First-principles data

* (101) tetragonal thallium indium diselenide surface, 10.4 Å film: DFT (LDA) VBM depth below vacuum 4.9 eV
* (11-20) Al2CaGe2 surface (P-3m1, trigonal), 4.2 Å film: revPBE+D3(BJ) VBM depth below vacuum 4.3 eV
* (001) rocksalt magnesium selenide surface, 16.3 Å film: rSCAN VBM depth below vacuum 5.6 eV
* (010) Al4As3P surface (Cm, monoclinic), 7.9 Å film: DFT-PBEsol VBM depth below vacuum 5.6 eV
* BiSbSe3 (R3m, rhombohedral), nanosheet, 2 layers: HSEsol (remark: doubtful) VBM depth below vacuum 5.8 eV
* (110) zincblende cadmium telluride surface, 9.3 Å film: revPBE VBM depth below vacuum 5.2 eV; vs measured: ionisation energy = 5.8 eV ((110) face)
* (110) zincblende aluminum arsenide surface (F-43m, cubic), 14.1 Å film: DFT-PBEsol VBM depth below vacuum 5.3 eV; vs measured: AlAs (F-43m): ionisation energy = 6 eV
* (11-20) GeMg2Se3 surface (P-3m1, trigonal), 7.9 Å film: rSCAN VBM depth below vacuum 5.1 eV
* hexagonal Na3Bi (P63/mmc), (0001) surface, 4.8 Å film: DFT-PBEsol VBM depth below vacuum 2.8 eV
* berndtite (tin disulfide) (P-3m1, trigonal), nanosheet, 2 layers: PBEsol+D3 VBM depth below vacuum 6.7 eV; vs measured: SnS2 (P-3m1): ionisation energy = 6.54 eV
* (10-10) AlN2Sc surface (R-3m, rhombohedral), 3.5 Å film: RPBE VBM depth below vacuum 4.2 eV
* rock-salt KCl (Fm-3m), (110) surface, 13.3 Å film: HSE06@PBE VBM depth below vacuum 6.8 eV; vs measured: KCl (Fm-3m): ionisation energy = 8.72 eV (photoelectric threshold)
* AuCrO2 (R-3m), (11-20) surface, 7.6 Å film: DFT-PBE VBM depth below vacuum 4.3 eV
* (010) NbO5Ta surface (Cm, monoclinic), 9.6 Å film: vdW-DF-C09 VBM depth below vacuum 6.0 eV
* CaCl2 (Fm-3m), (110) surface, 11.7 Å film: HSEsol VBM depth below vacuum 7.1 eV
* (001) BeInN surface (Cmce, orthorhombic), 5.0 Å film: DFT-PBEsol VBM depth below vacuum 4.3 eV